Calculated properties

We ran r²SCAN on Ba (Im-3m) and found that its atomic volume is 65 Å^3/atom. As measured, it has a volume of 62.50 Å³/atom (5 K, diffraction). We ran r2SCAN+D3 on CaF3Rb (Pm-3m) and found that its atomic volume is 17 Å^3/atom. Measurements on CaF3Rb (Pm-3m) find a volume of 17.56 Å³/atom (diffraction). We ran PBE on rhombohedral CuFeO2 and found that its atomic volume is 12 Å^3/atom. In experiments on CuFeO2 (R-3m), the volume is 11.41 Å³/atom (diffraction). We ran revPBE+D3 on Na2O2 (P-62m) and found that its atomic volume is 12 Å^3/atom. In experiments on it, the volume is 12.48 Å³/atom (diffraction). We ran MS2 on Ba2Cu3NaS5 (C2/m) and found that its atomic volume is 21 Å^3/atom. In experiments on Ba2Cu3NaS5 (C2/m), the volume is 21.12 Å³/atom (150 K, diffraction). We ran HSE06+D3 on O4SeTl2 (Pnma) (remark: D3 may have made this false) and found that its atomic volume is 21 Å^3/atom. As measured, O4SeTl2 (Pnma) has a volume of 18.84 Å³/atom (291 K, diffraction). When barite-type O4PbS is calculated with rVV10, the atomic volume is 14 Å^3/atom. When C15 HoPt2 is calculated with r2SCAN0, the atomic volume is 18 Å^3/atom. In the lab, HoPt2 (Fd-3m) shows a volume of 18.19 Å³/atom (diffraction). We ran rVV10 on Fe2SnV (Fm-3m) and found that its atomic volume is 14 Å^3/atom. Experiment gives it a volume of 13.23 Å³/atom (diffraction). When AlOCl (Pmmn) is calculated with r2SCAN0, the atomic volume is 15 Å^3/atom. In the lab, it shows a volume of 16.71 Å³/atom (diffraction). We ran PBE+U on CaO4W (I41/a) and found that its atomic volume is 14 Å^3/atom. As measured, it has a volume of 13.04 Å³/atom (298 K, diffraction). When L12-ordered Fe3Pt is calculated with r²SCAN, the atomic volume is 13 Å^3/atom. Experiment gives it a volume of 12.97 Å³/atom (diffraction). When rock-salt BaTe (Fm-3m) is calculated with HSEsol, the atomic volume is 42 Å^3/atom. As measured, BaTe (Fm-3m) has a volume of 42.62 Å³/atom (diffraction). When CdI2-type HfTe2 is calculated with PBE0, the atomic volume is 33 Å^3/atom. We ran HSEsol on Bi2Cl3Cs3I6 (P-3m1) and found that its atomic volume is 41 Å^3/atom. When ThCr2Si2-type BaPd2As2 (I4/mmm) is calculated with revPBE+D3, the atomic volume is 20 Å^3/atom. When BrCuSe3 (Pmna) is calculated with revPBE+D3, the atomic volume is 23 Å^3/atom. Experimentally, it has a volume of 24.80 Å³/atom (diffraction). When BaMn2P2 (I4/mmm) is calculated with RPBE, the atomic volume is 21 Å^3/atom. In experiments on BaMn2P2 (I4/mmm), the volume is 21.29 Å³/atom (diffraction). We ran B3LYP on β-AuTi3 and found that its atomic volume is 17 Å^3/atom. Experimentally, it has a volume of 16.54 Å³/atom (diffraction). When GdIr2 (Fd-3m) is calculated with PBEsol, the atomic volume is 18 Å^3/atom. In the lab, GdIr2 (Fd-3m) shows a volume of 17.93 Å³/atom (diffraction). When Na2SO3 (P-3) is calculated with revTPSS, the atomic volume is 13 Å^3/atom. In experiments on it, the volume is 13.10 Å³/atom (diffraction). When CsCl-type AgLa (Pm-3m) is calculated with rVV10, the atomic volume is 28 Å^3/atom. Experiment gives it a volume of 26.58 Å³/atom (diffraction). When Heusler AlPd2Zr (Fm-3m) is calculated with PBEsol, the atomic volume is 16 Å^3/atom. When spinel CuRh2S4 (Fd-3m) is calculated with BLYP, the atomic volume is 18 Å^3/atom. In the lab, it shows a volume of 16.76 Å³/atom (diffraction).